Calculations on Cd4Hg2Se2TeS3 [C2] with Stillinger-Weber (force field) yield a mean atomic volume of 27.3 Å^3/atom.

Calculations on Ag2SeO4 [Fddd] with DFT (PBEsol) yield a mean atomic volume of 14.5 Å^3/atom. In experiments on it, the volume is 14.60 Å³/atom (diffraction).

Calculations on CdMg3SeTe3 [Amm2] with mBEEF yield a mean atomic volume of 32.4 Å^3/atom.

Calculations on W2N [P63/mmc] (+0.8% biaxial strain in the (0001) plane) with PET-OMAD-S (machine-learned potential) yield a mean atomic volume of 12.1 Å^3/atom.

With PET-OMat-S (machine-learned potential), we obtain for Ga1 Hf1 Si1 [No. 74] a mean atomic volume of 16.3 Å^3/atom.

With HSE06 hybrid DFT, we obtain for In4P3As [P3m1] (+1.6% uniaxial strain along [0001]) a mean atomic volume of 26.6 Å^3/atom.

With PBEsol+U, we obtain for Be3 S3 Te1 Zn1 [No. 160] a mean atomic volume of 17.2 Å^3/atom.

With OFR2, we obtain for NiSi2 [P4/mmm] a mean atomic volume of 13.0 Å^3/atom. Experimentally, NiSi2 (Fm-3m) has a volume of 13.17 Å³/atom (diffraction).

Calculations on L12 titanium trialuminide [No. 221] (+1% strain applied along the [110] axis) with DFT-LDA yield a mean atomic volume of 15.0 Å^3/atom.

Calculations on cesium tellurate [No. 139] with MACE-MPA-0 (machine-learned potential) yield a mean atomic volume of 20.2 Å^3/atom.

With PET-OMat-S (machine-learned potential), we obtain for Ag4 Nb1 Pt1 [No. 216] a mean atomic volume of 17.6 Å^3/atom.

With DFT (PBEsol), we obtain for Ca2RuIrGaSi [Pmm2] a mean atomic volume of 20.2 Å^3/atom.

With rSCAN, we obtain for α-quartz germania a mean atomic volume of 13.5 Å^3/atom. Experimentally, GeO2 (P3221) has a volume of 13.53 Å³/atom (diffraction).

Calculations on Al2 Sb4 Sn1 Zn1 [No. 121] with HSE06 hybrid DFT yield a mean atomic volume of 30.5 Å^3/atom.

With HSE06 hybrid DFT, we obtain for Sn3GeSi [R3m] a mean atomic volume of 29.3 Å^3/atom.

Calculations on Ag2 Cd1 Ge1 Te4 [No. 121] with HSE12 yield a mean atomic volume of 32.2 Å^3/atom.

With PET-OMAD-S (machine-learned potential), we obtain for Pb3 S4 Se1 Sn2 [No. 160] ((0001) plane strained biaxially by +0.8%) a mean atomic volume of 25.5 Å^3/atom.

With HSE06 hybrid DFT, we obtain for rock-salt ZrN [Fm-3m] a mean atomic volume of 11.9 Å^3/atom. Measurements on it find a volume of 11.99 Å³/atom (diffraction).

With r2SCAN meta-GGA, we obtain for Cd1 K2 Se4 Si1 [No. 82] a mean atomic volume of 30.0 Å^3/atom.

Calculations on Al1 Mg1 Rh1 Zr1 [No. 216] with r2SCAN meta-GGA yield a mean atomic volume of 16.6 Å^3/atom.

Calculations on Pb2HfSnO6 [Imm2] with r2SCAN meta-GGA yield a mean atomic volume of 15.0 Å^3/atom.

Calculations on Ge1 Pb1 Si2 Sn4 [No. 82] with DFT-LDA yield a mean atomic volume of 28.2 Å^3/atom.

Calculations on Be2 S4 Se1 Zn3 [No. 119] with DFT (PBEsol) yield a mean atomic volume of 17.7 Å^3/atom.

With SCAN+rVV10, we obtain for molybdenum triboride [No. 166] ((0001) plane strained biaxially by +2.4%) a mean atomic volume of 9.4 Å^3/atom.